{"compound": "AlBN2", "space_group": "P-4m2", "method": "GW (G0W0 from PBE)", "calculated smallest direct gap [eV]": 4.587}
{"compound": "iron pyrite (FeS2)", "method": "HSE06", "calculated smallest direct gap [eV]": 1.859}
{"compound": "ordered Ge0.5Si0.5C", "space_group": "R3m", "system": "(0001) plane strained biaxially by +1%", "method": "PBE0@PBE", "calculated smallest direct gap [eV]": 3.581}
{"compound": "zinc telluride", "space_group": "F-43m", "system": "external pressure of 1 GPa", "experiment": "ZnTe (sphalerite, F-43m) at ambient pressure: band gap 2.2 eV", "method": "GW (G0W0 from PBEsol)", "calculated smallest direct gap [eV]": 2.338}
{"compound": "zinc-blende BP", "space_group": "F-43m", "system": "+1% uniaxial strain along [111], other dimensions held", "experiment": "BP (F-43m): smallest direct gap 4.25 eV (film, photo- and electroreflectance)", "method": "HSE06", "calculated smallest direct gap [eV]": 4.203}
{"compound": "ordered In0.5Al0.5P", "space_group": "P-4m2", "experiment": "In0.5Al0.5P (zincblende random alloy, F-43m): smallest direct gap 2.6 eV (film, low-temperature optical absorption)", "method": "GW (G0W0 from LDA)", "calculated smallest direct gap [eV]": 2.458}
{"compound": "villiaumite (sodium fluoride)", "system": "uniaxially strained by -1% along [111]", "experiment": "unstrained NaF (Fm-3m): band gap 11.5 eV", "method": "r2SCAN+D3(BJ)", "calculated smallest direct gap [eV]": 7.341}
{"compound": "galena (lead sulfide)", "system": "(001) plane strained biaxially by +3.6%", "experiment": "unstrained PbS (rocksalt, Fm-3m): smallest direct gap 0.41 eV (300 K, direct)", "method": "B3LYP", "calculated smallest direct gap [eV]": 1.615}
{"compound": "rocksalt cesium fluoride", "space_group": "Fm-3m", "method": "HSE06@PBE", "calculated smallest direct gap [eV]": 7.687}
{"compound": "rocksalt calcium selenide", "system": "external pressure of 6 GPa", "experiment": "CaSe (Fm-3m) at ambient pressure: smallest direct gap 4.9 eV (at an unstated temperature)", "method": "PBE0@PBE", "calculated smallest direct gap [eV]": 4.632}
{"compound": "lithium zinc nitride", "space_group": "F-43m", "experiment": "band gap 1.98 eV (photoacoustic spectroscopy)", "method": "LDA", "calculated smallest direct gap [eV]": 0.950}
{"compound": "lanthanum scandium indium nitride LaScInN3", "space_group": "I4mm", "system": "lattice fixed to that of YScInN3", "method": "PBEsol", "remark": "doubtful: the gap is so narrow that the bands may be crossed or inverted", "calculated smallest direct gap [eV]": 0.337}